Computed values

compound; symmetry; case; method; remark; result; experimental value
Ti2Co3Si; P63/mmc, hexagonal; -; rMS-RPBEl; -; formation energy -0.60 eV per atom; -
Zr2IrPt3Si4; P-4m2; -; HSE06 hybrid DFT; -; calculated band gap 0.00 eV; -
CaGe3Te4; Pm, monoclinic; -; DFT (PBEsol); -; formation energy -0.44 eV per atom; -
LiSeAsS; Cm, monoclinic; -; HSE06 hybrid DFT; -; formation energy -0.64 eV per atom; -
FeZn13; C2/m; +2.4% biaxial strain in the (001) plane; HSE12s; -; calculated band gap 0.00 eV; -
HgMnSeTe; P3m1, trigonal; -; PBEsol+SOC; -; "density of states within about 0.2 eV of the Fermi level 0.106 states/eV per atom; largest spin moment on one atom 4.362 μB; largest orbital moment on one atom, in size 0.025 μB"; -
GdAgS2; R-3m; -; HSE06 hybrid DFT; -; mean electron effective mass 0.90 electron masses; -
La2Cu2CSi2; C2/m; -; r2SCAN meta-GGA; -; "density 6.213 g/cm³; mean distance to the nearest neighbour 2.290 Å; lattice constant a 10.79 Å; lattice constant b 4.088 Å; lattice constant c 7.357 Å; β of the conventional cell 128.8 °"; -
Ca2HgC3N6; C2/m; -; mTASK; -; mean electron effective mass 1.10 electron masses; -
Ti3Pt2NiSi3; Imm2; -; HSE06 hybrid DFT; -; "lattice constant a 4.056 Å; lattice constant b 12.16 Å; lattice constant c 5.765 Å; density 7.903 g/cm³; mean distance to the nearest neighbour 2.440 Å"; -
LaCu2BiO2Se2; P4mm, tetragonal; -; r2SCAN meta-GGA; doubtful; hole mass (harmonic mean over directions) 1.042 m_e; -
SnTe; Pnma; +0.5% uniaxial strain along [010]; r²SCAN+rVV10; -; volume 32.4 Å³ per atom; unstrained SnTe (Fm-3m): volume = 31.45 Å³/atom (diffraction)